DFT results

## TiRuWN3 (P-6)
AM05 results
density of states within about 0.2 eV of the Fermi energy: 0.458 states/eV per atom

## GaAl2N2As (I-4m2)
HSE06 results
density of states within about 0.2 eV of the Fermi energy: 0.065 states/eV per atom

## Nb2SnS3Se3 (P3m1)
WC results
density of states within about 0.2 eV of the Fermi energy: 0.493 states/eV per atom

## AgCuSb2 (Amm2)
MS-PBEl results
density of states within about 0.2 eV of the Fermi energy: 0.376 states/eV per atom
Fermi-surface average of v_F: 7.369 10⁵ m/s

## CuAu-type NbIr, ε_biax = +1.6% in the (110) plane, all other strains zero
PBEsol results
density of states within about 0.2 eV of the Fermi energy: 0.852 states/eV per atom
Fermi-surface average of v_F: 5.991 10⁵ m/s
strain energy: 14.79 meV/atom
mean in-plane stress (negative in compression): 9.157 GPa

## Ta3Ir2NiZnAl2 (Amm2)
HSE06 results
density of states within about 0.2 eV of the Fermi energy: 0.206 states/eV per atom

## PdPtF6 (R-3), +1% uniaxial strain along [0001], other dimensions held
OFR2 results
density of states within about 0.2 eV of the Fermi energy: 1.063 states/eV per atom

## SnMoS4 (Cm), +1.5% biaxial strain in the (100) plane
r2SCAN+rVV10 results
density of states within about 0.2 eV of the Fermi energy: 0.270 states/eV per atom
strain energy: 4.130 meV/atom
mean in-plane stress (negative in compression): 2.222 GPa

## MnCu2Ga (Fm-3m)
r2SCAN+SOC results
density of states within about 0.2 eV of the Fermi energy: 0.302 states/eV per atom
highest spin magnetic moment among all atomic sites: 3.880 μ_B
largest single-atom μ_orb (magnitude): 0.004 μ_B

## VPt (P4/mmm)
WC results
density of states within about 0.2 eV of the Fermi energy: 0.700 states/eV per atom
Fermi-surface average of v_F: 4.536 10⁵ m/s

## Sc3C (P63/mcm)
PBEsol results
density of states within about 0.2 eV of the Fermi energy: 1.625 states/eV per atom
Hill-averaged shear modulus G_H: 32.53 GPa
isotropic Young's modulus in the Voigt–Reuss–Hill (VRH) scheme: 81.94 GPa
elastic constant C11: 102.6 GPa
elastic constant C12: 36.17 GPa
elastic constant C13: 18.25 GPa

## LaGaSi2 (P-3m1), on the lattice of LaAlSi2
SCAN results
density of states within about 0.2 eV of the Fermi energy: 0.382 states/eV per atom

## bct In, uniaxial [110] strain of +0.8%
optB86b-vdW results
density of states within about 0.2 eV of the Fermi energy: 0.434 states/eV per atom
Fermi-surface average of v_F: 15.27 10⁵ m/s
directionally averaged bare plasma frequency: 10.18 eV
product of resistivity and electron mean free path, averaged over directions: 7.594 10⁻¹⁶ Ω m²
experimental value: unstrained In (I4/mmm): plasma energy 10.9 eV (unrestricted Drude plus two-Lorentz fit)

## PtPd2Au (P4/mmm)
HSEsol results
density of states within about 0.2 eV of the Fermi energy: 0.694 states/eV per atom
Fermi-surface average of v_F: 5.043 10⁵ m/s

## TaZrMoS6 (P3m1)
LDA results
density of states within about 0.2 eV of the Fermi energy: 0.438 states/eV per atom

## Hf2ZrS4Te2 (P3m1)
optB88-vdW results
density of states within about 0.2 eV of the Fermi energy: 0.243 states/eV per atom